DFT results

With PBE+U, we obtain for Gd3Ni2Ga5Ge4 [Immm] a volume of 18.6 Å^3/atom.
With LDA, we obtain for InGaPSb [P3m1] a volume of 26.7 Å^3/atom.
With PET-OMAD-S+D3(BJ) (machine-learned potential), we obtain for wurtzite InAs [P63mc] a volume of 27.4 Å^3/atom. As measured, InAs (F-43m) has a volume of 27.79 Å³/atom (diffraction).
Calculations on TaW7 [P2/m] (uniaxial strain ε = -1.5% along [001]) with GFN1-xTB (tight binding) yield a volume of 16.6 Å^3/atom.
Calculations on CuReS2Se2 [P3m1] with rev-vdW-DF2 yield a volume of 18.1 Å^3/atom.
Calculations on Ba3ZrTi2O9 [Pmm2] (8 GPa) with PBE yield a volume of 13.3 Å^3/atom.
With PBE, we obtain for WReO6 [P4/mmm] (at 7.5 GPa) a volume of 13.5 Å^3/atom.
With PBEsol, we obtain for chromium antimonide [P6_3/mmc] (10 GPa) a volume of 17.7 Å^3/atom. When CrSb (P63/mmc) at ambient pressure is measured, the volume is 19.88 Å³/atom (diffraction).
Calculations on Ni2NBr [P3m1] with revPBE yield a volume of 15.0 Å^3/atom.
With PET-MAD-S 1.6 (machine-learned potential), we obtain for PtCoO2 delafossite a volume of 10.2 Å^3/atom.
Calculations on orthorhombic perovskite SRO (uniaxial strain ε = -3% along [001]) with PBEsol yield a volume of 11.8 Å^3/atom. As measured, unstrained SrRuO3 (Pnma) has a volume of 12.08 Å³/atom (diffraction).
With PBEsol, we obtain for GaAl2As3 [I-4m2] a volume of 22.9 Å^3/atom.
Calculations on Ti2CS2 [I4/mmm] with LDA (remark: doubtful: it relaxed to a cell whose proportions differ from the given one's by over 8%) yield a volume of 16.0 Å^3/atom.
With PET-OMat-S (machine-learned potential), we obtain for Hf4Nb [P-3m1] a volume of 21.8 Å^3/atom.
Calculations on ZnHgTe2 [P-4m2] with Stillinger-Weber (force field) yield a volume of 30.9 Å^3/atom.
With PBEsol, we obtain for perovskite-type YRh3B a volume of 14.3 Å^3/atom. As measured, YRh3B (Pm-3m) has a volume of 14.44 Å³/atom (diffraction).